Calculated properties

- MnRh2Ga [Fm-3m, no. 225], +1.5% [001] uniaxial strain, lateral dimensions fixed: HSEsol calculated band-gap energy 0.00 eV
- BSeF [R3m, no. 160]: r2SCAN+D3(BJ) calculated band-gap energy 3.49 eV
- Cs4Li4PoTe3 [I4mm, no. 107]: optB88-vdW calculated band-gap energy 2.05 eV
- SrMg2InAl [I4mm, no. 107]: DFT-LDA calculated band-gap energy 0.00 eV
- Mo2O3 [R-3c, no. 167], uniaxial strain ε = +1% along [11-20]: HSE12s calculated band-gap energy 0.00 eV
- Ge3Si [P-4m2, no. 115], uniaxial strain ε = +1.5% along [001]: DFT (PBEsol) (remark: doubtful: the gap is so narrow that the bands may be crossed or inverted) calculated band-gap energy 0.13 eV
- MgHgSe2 [P3m1, no. 156], with the lattice vectors of MgHgS2: hybrid DFT (HSE06) calculated band-gap energy 1.23 eV
- InCdBiBr2Cl4 [C2, no. 5]: hybrid DFT (HSE06) calculated band-gap energy 3.82 eV
- AlTaO4 [F-43m, no. 216], with the lattice vectors of GaTaO4: DSH calculated band-gap energy 9.46 eV
- SrCO3 [R3m, no. 160]: PBE0-1/3 calculated band-gap energy 7.88 eV
- Mg4SeTe3 [I-42m], +0.8% biaxial strain in the (001) plane: hybrid DFT (HSE06) calculated band-gap energy 3.04 eV
- Ga2AsP [Cmmm, no. 65]: r2SCAN+D3(BJ) calculated band-gap energy 1.06 eV [lab value: Ga2AsP (alloy, F-43m): band gap = 2.0 eV (300 K)]
- In2AlP2As [I-4m2], -1.6% biaxial strain in the (001) plane: M06-SX calculated band-gap energy 1.87 eV
- AlB4P5 [R3m]: HISS (remark: doubtful) calculated band-gap energy 0.67 eV
- L12 Ni3Fe [Pm-3m], -3% uniaxial strain along [110], other dimensions held: hybrid DFT (HSE06) calculated band-gap energy 0.00 eV
- MgZn2SeTe2 [P3m1, no. 156], uniaxial strain ε = +2.4% along [0001]: DFT-LDA calculated band-gap energy 0.39 eV